TaCoSi (space group Pnma), Ge substituting for Si, 1 in 8 by HSE06 → electronic DOS in a window of about ±0.4 eV centered on the Fermi energy 0.209 states/eV per atom
Nb₆CP₂ (space group C2/m, No. 12), Ti replacing Nb (Ti_Nb) (14-fold site), 1 in every 18 substituted by rMS-RPBEl → electronic DOS in a window of about ±0.4 eV centered on the Fermi energy 0.440 states/eV per atom
La₈PtAs₃Te₄ (space group R3̄m, No. 166), neutral vacancy on the As sublattice (V_As), 32-atom supercell by r2SCAN → electronic DOS in a window of about ±0.4 eV centered on the Fermi energy 0.657 states/eV per atom
YHf₂N₃ (space group P3̄m1, No. 164) by PBEsol → volume per atom 12.2 A^3/atom
CaMg4Ge3 (space group P4/mmm) by r2SCAN → volume per atom 21.9 A^3/atom
Sc2Cu2In (space group P4/mbm), (100) surface, 10.7 Å film by LDA → electronic DOS in a window of about ±0.2 eV centered on the Fermi energy 0.959 states/eV per atom
Zn₂ZrGe₂ (space group Cmcm, No. 63) by HSE06 → calculated band gap 0.00 eV
V₃SiC (001) surface (space group Pnma, No. 62), 11.1 Å thick film by vdW-DF3-opt2 (remark: doubtful: it includes the strain energy of another functional's geometry) → γ_surf 3.01 J m⁻²
MgAg2SnSe4 (space group I-42m) by r²SCAN+rVV10 → calculated largest gap near EF 0.443 eV, calculated energy separation between the highest filled and lowest empty states 0.443 eV
FeNi₄Pt₄ (space group I4/mmm, No. 139) by r2SCAN (remark: doubtful: it includes the strain energy of another functional's geometry) → mixing energy relative to Fe₅Pt₄ and Ni₅Pt₄ in the I4/mmm structure -73.39 meV/atom
WCr (001) surface (space group P4/nmm, No. 129), 18.0 Å thick film by HSE12s → calculated band gap 0.00 eV
Cs2NaFeCl6 double perovskite (space group Fm-3m) by mBEEF → largest atomic spin magnetic moment 4.042 μB; vs experiment: ordered moment = 3.4 μB (for Fe, 1.5 K, neutron powder diffraction)